Calculated properties

MoNb2Ti (F-43m, #216)
functional: r2SCAN
calculated band-gap energy: 0.0 eV

SrBrCl3 (P21/m, #11), NSP calculation
functional: r2SCAN+rVV10
average volume per atom: 31 Å³ per atom

alumotantite (aluminum orthotantalate), temperature: 300
functional: r2SCAN
c-axis κ_lat at 300 K from first-principles Boltzmann transport (r²SCAN): 12.50 W/m-K
observed: AlTaO4 (C2/m): thermal conductivity 3.9 W/(m K) (polycrystal, 94.5% dense, 298 K, laser flash with DSC heat capacity)

barium zinc fluoride (BaZnF4) (I41/a, #88)
functional: r2SCAN, of the electrons alone, at long wavelengths
optical refractive index: 1.498
Δn: 0.003
observed: BaZnF4 (Cmc21): refractive index 1.5144 (at 589 nm, middle principal value)

AlTi4Si7 (I-4m2, #119)
functional: r2SCAN
E_f: -0.6 eV/atom

In2MgLu (Cmcm, #63)
functional: PBEsol
product λ⟨ω²⟩ of EPC constant and mean square phonon frequency: 60 meV²
logarithmic average phonon frequency ω_log: 10.0 meV

NbTlF6 (R-3, #148)
functional: HSE06
calculated minimum vertical gap between the valence and conduction bands: 4.98 eV

Pd2TeI2 (Cccm, #66)
functional: r2SCAN+rVV10
E_f: -0.2 eV/atom

MoP2Se2 (P3m1, #156)
functional: HSE06
calculated minimum vertical gap between the valence and conduction bands: 1.94 eV

marcasite-type FeP2 (Pnnm)
functional: r2SCAN
electronic contribution to the dielectric constant: 18.36
wavenumber of the softest optical phonon: 223 cm⁻¹
wavenumber of the highest vibrational mode at the Brillouin zone center with TO–LO splitting: 498 cm⁻¹
mean Born dynamical charge on Fe: -5.75 e
largest principal refractive index: 4.46

Sn4In3P3S4 (P1, #1)
functional: r2SCAN
electronic contribution to the dielectric constant: 11.40
min ω_opt(Γ): 23 cm⁻¹
wavenumber of the highest vibrational mode at the Brillouin zone center with TO–LO splitting: 339 cm⁻¹

Cr2SnS4 (P2/m)
functional: r2SCAN+rVV10
E_f: -0.8 eV/atom

ScCoAg4O4 (P2/m, #10)
functional: r2SCAN
redness minus yellowness (a* − b*): 3

V2NaRb3O7 (C2/m, #12)
functional: r2SCAN
E_f: -2.5 eV/atom

Li2SiS3 (Cmc21, #36)
functional: r2SCAN+rVV10
static k value: 7

Ag2BeSiO4 (C222)
functional: r2SCAN
E_f: -1.9 eV/atom

Rh2CuTl2Sn (Cmmm)
functional: r2SCAN
average volume per atom: 20 Å³ per atom

sodium aluminum tetrafluoride (NaAlF4) (Pnma, #62)
functional: r2SCAN
electronic contribution to the dielectric constant: 1.85
wavenumber of the softest optical phonon: 55 cm⁻¹
wavenumber of the highest vibrational mode at the Brillouin zone center with TO–LO splitting: 782 cm⁻¹
reciprocal effective permittivity for polarons (1/ε∞ − 1/ε0): 0.397

LiSr2TcH6 (Fm-3m)
functional: r2SCAN+rVV10
calculated band-gap energy: 2.0 eV

cubic KSF (Fm-3m, #225)
functional: r2SCAN, of the electrons alone, at long wavelengths
optical refractive index: 1.365
Δn: 0.000
observed: refractive index 1.3391 (I1_1 type, at 589 nm)

α-palladous chloride (Pnnm, #58), temperature: 600, doping: 21
functional: a constant relaxation time in r2SCAN with spin-orbit coupling
thermopower at 600 K for electron doping of 10²¹ cm⁻³ within the constant scattering time approximation: -145 μV K⁻¹
Seebeck coefficient at 600 K and a hole concentration of 10²¹ cm⁻³ in the constant relaxation time approximation: 225 μV K⁻¹

wurtz-kesterite CZGeS
functional: r2SCAN, of the electrons alone, at long wavelengths
Δn: 0.060
optical refractive index: 2.790
observed: Cu2ZnGeS4 (I-4): refractive index 2.65 (at 886 nm, variable-angle spectroscopic ellipsometry)

AlCuGeS4 (I-4, #82)
functional: rev-vdW-DF2
E_f: -0.7 eV/atom

Li2BaGeO4 (P63cm)
functional: DD-r2SCANH with spin-orbit coupling
calculated band-gap energy: 7.4 eV

TiNbSn (Cmcm), element: Sn
functional: a learned potential, harmonic, on a structure that the potential relaxed and DFT didn't
frequency of the softest zone-centre optic mode with a machine-learning interatomic potential (negative when imaginary): 82 cm⁻¹
highest Γ-point phonon frequency without LO-TO splitting (machine-learning potential): 265 cm⁻¹
lowest phonon frequency at cell-doubling wavevectors from a machine-learning potential (negative if imaginary): 55 cm⁻¹
wavenumber of the largest imaginary mode from a machine-learned force field (written as negative, 0 if absent): 0 cm⁻¹
phonon ω_max (MLIP): 266 cm⁻¹
⟨ωph⟩ (ML potential): 176 cm⁻¹

KLiBe2F6 (I-42d)
functional: r2SCAN+rVV10
min ω_opt(Γ): 42 cm⁻¹
wavenumber of the highest vibrational mode at the Brillouin zone center with TO–LO splitting: 1027 cm⁻¹

TcRuAl2 (Fm-3m), wavelength: 633, thickness: 10
functional: PBEsol, for the best-conducting or the mean polarisation
lowest plasmon energy (best-conducting or mean polarization): 2.35 eV

chalcopyrite magnesium silicon nitride
functional: HSE06
calculated minimum vertical gap between the valence and conduction bands: 4.97 eV
density: 3.17 g/cm^3
E_compound − E_competing phases: 33 meV per atom
observed: MgSiN2 (Pna21): smallest direct gap 6.35 eV (film, optical transmittance), density 3140 kg/m³ (ceramic, 300 K)

SnCuHoCl6 (P3, #143)
functional: HSE06
remark: 4f levels left out
calculated band-gap energy: 4.0 eV

Cs2BiReO6 (R3m), gap: HSE06, wavelength: 589, thickness: 500
functional: an independent-particle absorption spectrum with spin-orbit coupling (PBE, with HSE06's shift)
calculated absorption onset relative to the band gap with spin–orbit coupling: 0.12 eV
difference in optical absorption threshold between polarizations including spin-orbit interaction: 0.24 eV
absorption coefficient at 589 nm with SOC: 0.00 per μm
solar cell efficiency limit η_max at 500 nm absorber thickness including spin-orbit interaction: 0.1 %
refractive index at 589 nm including spin-orbit coupling: 1.98
birefringence at 589 nm with SOC: 0.028

TlGeF3 (Cm)
functional: HSE06
calculated band-gap energy: 4.2 eV

Ir2KAs2 (I4/mmm, #139)
functional: PBEsol
minimum eigenvalue of the electron-phonon resistivity tensor ρe-ph at 300 K: 23.82 μΩ·cm
ρ_max/ρ_min over crystal directions: 4.23
phonon-limited electrical resistivity at 77 K from the Ziman formula: 5.93 μΩ·cm
temperature coefficient of resistivity (TCR) due to electron-phonon scattering at 300 K: 0.35 % per K
Drude scattering time τ at 300 K: 13.1 fs
Drude plasma frequency ωp from PBEsol: 3.42 eV